At the SevenNet-l3i5 (machine-learned potential) level, Zr3GeO8 (P4/mmm) shows a formation energy of -2.68 eV/atom.

At the DFT-LDA level, bcc Ag (remark: doubtful) shows an average DOS within approximately ±0.2 eV of the Fermi level of 0.271 states/eV per atom.

At the MACE-MPA-0 (machine-learned potential) level, CoPdPt (I4mm, no. 107) (remark: without LO-TO splitting) shows a maximum zone-center phonon frequency (no LO-TO splitting) of 215 1/cm.

According to vdW-DF, Pd3Al (Pm-3m, no. 221) (in the unit cell of Ni3Al) has an average DOS within approximately ±0.2 eV of the Fermi level of 0.614 states/eV per atom and an average Fermi velocity of 4.297 10⁵ m/s.

According to DFT (PBEsol), Y2TaNbO8 (C2, no. 5) ((100) in-plane biaxial strain of -2.25%) has a maximum distance from O to its first-shell neighbors of 1.943 Å and a (100) out-of-plane strain of 1.582 %.

In experiments on unstrained MnGeN2 (phase not stated), the ordered moment is 4.8 μB (for Mn, 4.2 K). According to DFT (PBEsol), MnGeN2 (P3m1) (+2% biaxial strain in the (0001) plane) (remark: not the ground state) has an average DOS within approximately ±0.2 eV of the Fermi level of 0.624 states/eV per atom, an average Fermi velocity of 2.572 10⁵ m/s, a degree of spin polarisation around E_F of -0.59 % and a highest spin moment of any atom of 2.690 μB.

At the PBE+U level, GdPt2Sn2 (P4/nmm, no. 129) shows an average volume per atom of 22.5 Å³ per atom.

According to r2SCAN meta-GGA, Cd7Al (P4/mmm) has a mass density of 7.934 g/cm³, an average nearest-neighbour interatomic distance of 3.083 Å, a lattice parameter a of 4.398 Å, a lattice constant c of 8.808 Å and a mean distance between the aluminum site and the 12 closest atoms of 3.086 Å.

According to DFT (PBEsol), Li18Pb5Si3 (P3m1, no. 156) (remark: doubtful: it includes the strain energy of another functional's geometry) has a formation energy of -0.26 eV/atom.

Experimentally, TiO2 (P42/mnm) has a volume of 10.41 Å³/atom (diffraction). According to PET-OMat-S+D3(BJ) (machine-learned potential), rutile TiO2 has an average volume per atom of 10.5 Å³ per atom.

According to HSE06 hybrid DFT, CaMnO2 (I4_1/amd, no. 141) has a calculated lowest direct bandgap of 4.127 eV and a highest spin moment of any atom of 4.327 μB.

At the DFT (PBE) level, PbZrO3 (P4mm, no. 99) (in the unit cell of PbTiO3) (remark: doubtful: it relaxed to a cell whose proportions differ from the given one's by over 8%) shows a calculated lowest direct bandgap of 2.582 eV.